Computed values

r2SCAN predicts that Zr3C2Te (space group R-3m) has a density of 6.56 g/cm³, a decomposition energy ΔE_d (compound minus competing phases) of 142 meV/atom, an E_coh of 6.65 eV atom⁻¹ and a Fermi-level density of states of 0.49 per eV per atom.

HSE06 gives K3Sr2Ca2Bi3F20 (space group Amm2) a theoretical E_gap of 6.0 eV.

r2SCAN gives the (100) surface of Hf2Ta4Rh7Sb6As (space group P1) a γ_surf of 1.6 J/m^2.

RPBE gives a (100) slab of NbMoO4 (space group I41md) an energy of hydrogen adsorption with the revised Perdew–Burke–Ernzerhof (RPBE) functional of -0.22 eV.

r2SCAN predicts that Zr3Co4Ge4 (space group Immm) has a maximum local moment m_max of 1.19 μ_B, a saturation magnetic polarisation J_s of 0.00 T, a magnitude of the spin polarisation of the Fermi-level density of states of 0.00 % and an energetic preference for ferromagnetism over the lowest-lying alternative ordering of -25 meV per magnetic atom.

r2SCAN predicts that CuScHf2N4 (space group P-3m1) has a bulk elastic modulus of 209 GPa.

r2SCAN gives A-Nd2O3 a volume per atom of 15 Å^3/atom. As measured, Nd2O3 (P321) has a volume of 15.35 Å³/atom (diffraction).

HSE06 gives zinc blende Ge0.5Si0.5 (space group F-43m) a volume per atom of 21 Å^3/atom.

r2SCAN predicts that ScGe4Te2 (space group P-3m1) has an enthalpy of formation of -0.5 eV atom⁻¹.

r2SCAN gives Cs2Sn2O3 (space group I213) an effective static dielectric constant seen by a point charge of 8.4.

r2SCAN+rVV10 predicts that BiCu6Mg4SbO12 (space group P-31m) has a volume per atom of 12 Å^3/atom.

RPBE predicts that NiZr8As4Te8 (space group R-3m) (compare: mixture) has a RPBE equilibrium volume of 25.55 Å^3/atom, an E_form (GGA-RPBE) of -0.906 eV atom⁻¹ and a maximum local magnetic moment (RPBE) of 0.47 μ_B.

r2SCAN predicts that Co2GaGe (space group Pmn21) has an enthalpy of formation of 0.0 eV atom⁻¹.

r2SCANh predicts that Ca7PdGa16Se16S16 (space group P2) has a magnetic moment per atom of 0.0 μB/atom.

r2SCAN gives the (100) surface of HfTa3Co2 (space group Fmm2) (no spin) a γ_surf of 2.7 J/m^2.

the study of a defect (r2SCAN+rVV10, against HSE06's band edges) gives Te replacing I in Li2CuI3 (space group Cmc21) a formation energy of the defect with the Fermi level at mid-gap, under growth conditions that favour it of 0.67 eV.

r2SCAN+rVV10 gives Li3IrPd4Cd4In4 (space group Fm-3m) a bulk elastic modulus of 109 GPa.

r2SCAN predicts that Ni17CuSn4Se4 (space group P4mm) has an area-weighted mean surface energy from the Wulff construction of 0.87 J/m^2, a percentage of total facet area from the dominant form in the equilibrium morphology of 58 %, a degree of flatness of the equilibrium particle shape of 2.92, an elongation of the Wulff shape of 1, an ECS sphericity of 0.76 and an energy of formation for a particle 5 nanometres in size of -0.068 eV atom⁻¹.

r2SCAN gives a neutral vacant Se site in Sr9Y2Bi2Se9 (space group C2/m) a net moment change per monovacancy (ΔM_vac) of 0.00 μ_B.

an optimally tuned hybrid with spin-orbit coupling predicts that HgF2·H2O (space group P21/m) has a theoretical E_gap of 5.4 eV.

r2SCAN+rVV10 gives NaSc6RuI12 (space group P1) a shear modulus μ of 14 GPa and a modulus of elasticity in tension of 34 GPa.

r2SCAN gives PtSnGe (space group F-43m) a density of 10.43 g/cm³, a decomposition energy ΔE_d (compound minus competing phases) of 81 meV/atom, an E_coh of 4.60 eV atom⁻¹ and a Fermi-level density of states of 0.33 per eV per atom.

r2SCAN gives In3Al7Sb10 (space group C222) a high-frequency dielectric constant ε_∞ (r2SCAN) of 11.18.

r2SCAN+rVV10 predicts that Cu2ReBr6 (space group Pnn2) has a shear modulus μ of 10 GPa and a modulus of elasticity in tension of 27 GPa.

r2SCAN predicts that Mn2Si (space group Cmcm) has a shear modulus μ of 79 GPa and a modulus of elasticity in tension of 197 GPa.

r2SCAN gives a (102) slab of SrLaPrCo2ThO8 (space group P4mm) a γ_surf of 0.9 J/m^2.

r2SCAN predicts that a neutral vacant N site in Li2TiN2 (space group Ibca) (remark: unsure) has a net moment change per monovacancy (ΔM_vac) of 0.00 μ_B.

r2SCAN+rVV10 gives (S12)(CO2) (space group R-3m) a shear modulus μ of 5 GPa and a modulus of elasticity in tension of 13 GPa.

HSEsol gives YAuO2 (space group R-3m) a theoretical minimum vertical gap between the valence and conduction bands of 3.44 eV, a density of 8.24 g/cm³ and a decomposition energy ΔE_d (compound minus competing phases) of 67 meV/atom.

r2SCAN predicts that Sr2Ca3F10 (space group R-3m) has an enthalpy of formation of -4.2 eV atom⁻¹.

r2SCAN+rVV10 predicts that Ba2O(N3)F (space group C2/c) has a volume per atom of 19 Å^3/atom.

HSE06 gives LiMg2ZnInO5 (space group P1) a theoretical minimum vertical gap between the valence and conduction bands of 3.56 eV.